How well do first-principles methods describe Yb8Tl3 (P-1)?

Volume. Calculations give 30.47 Å³/atom with r²SCAN. Experiment gives 32.38 Å³/atom (diffraction).